Formula	Space group	System	Functional	Result	lab value
tetragonal Fr5CuO2Te	No. 123	(110) plane strained biaxially by -3%, remaining dimensions unchanged	HISS	calculated direct band gap 2.032 eV	-
rhombohedral ordered SrS0.25Se0.75	No. 166	-	r2SCAN50+SOC	calculated direct band gap 6.057 eV	-
tetragonal Ba3Lu2O6	No. 139	-	r²SCAN	calculated direct band gap 2.883 eV	-
rhombohedral Al2GaAs3	No. 146	at the lattice parameters of Al2GaP3	HSE06	calculated direct band gap 2.360 eV	-
Na2TlCl3	Immm	-	HSE06	calculated direct band gap 4.270 eV; polycrystalline shear modulus in the Voigt-Reuss-Hill approximation 8.95 GPa; VRH Young's modulus 23.54 GPa; polycrystalline Poisson's ratio ν (Hill average) 0.315; longitudinal wave velocity of the polycrystalline aggregate 3.010 km/s; vt (polycrystal) 1.565 km/s	-
tetragonal Ba2Lu2O5	No. 123	-1.5% (001) biaxial strain	HSE06	calculated direct band gap 3.432 eV	-
Sr2CuInO3S	P4/nmm	+1.6% biaxial strain in the (001) plane	HSE06	calculated direct band gap 1.943 eV; strain energy 4.697 meV per atom; mean biaxial stress (tension positive) 2.823 GPa	unstrained Sr2CuInO3S (P4/nmm): band gap = 2.29 eV (powder, diffuse reflectance)
orthorhombic Ga5AlN6	No. 65	-	HISS	calculated direct band gap 3.412 eV	-
Ti2Pt2AlSb	I-42d	-	HSE06	calculated direct band gap 1.471 eV	-
trigonal Hg2Cd4SeTe5	No. 156	-	HSE06	calculated direct band gap 0.718 eV; hole effective mass (harmonic mean over directions) 0.158 m0	-
orthorhombic NH4At	No. 44	-1% (001) biaxial strain	N12	calculated direct band gap 3.097 eV	-
Ga3AlP3As	Amm2	-	r²SCAN	calculated direct band gap 1.778 eV	-
tetragonal ScInAl2N4	No. 115	pressure: 2.5 GPa	GGA-PBEsol	calculated direct band gap 2.098 eV	-
HfSn2PtS8	C2/m	-	HSE06	calculated direct band gap 1.722 eV	-
trigonal CsNaSeF6	No. 149	(0001) plane strained biaxially by +2%, remaining dimensions unchanged	HSE06	calculated direct band gap 5.806 eV	-
CdHg2ZnS4	R3m	-	GGA-PBEsol	calculated direct band gap 0.218 eV	-
Al5P2As3	I-4m2	-2% biaxial strain in the (110) plane	HSE06	calculated direct band gap 2.070 eV	-
BaCaBiH	P-6m2	-	DD-RSH-CAM	calculated direct band gap 1.187 eV	-
B2PAs	P-4m2	at 12 GPa	DSH	calculated direct band gap 1.924 eV	-
tetragonal cesium tin trichloride (CsSnCl3)	No. 140	at the lattice parameters of CsSnBr3	HSE06	calculated direct band gap 2.071 eV	unstrained CsSnCl3 (cubic perovskite, Pm-3m): band gap = 2.83 eV (powder, 300 K, UV-visible diffuse reflectance)
K2NiF4-type Ba2ZrO4	-	pressure: 9 GPa	B3LYP	calculated direct band gap 5.220 eV	-
MgF2	Pa-3	-	LDA	calculated direct band gap 7.061 eV	MgF2 (P42/mnm): band gap = 12.0 eV
rhombohedral Sc2BiAsO6	No. 160	-	MS-B86bl	calculated direct band gap 4.002 eV	-
trigonal ordered GaP0.5As0.5	No. 156	(0001) plane strained biaxially by +1%, remaining dimensions unchanged	HSE06	calculated direct band gap 1.552 eV	GaP0.5As0.5 (alloy, F-43m): smallest direct gap = 2.04 eV (polycrystal, 1e+17 carriers per cm³, 300 K, electroreflectance)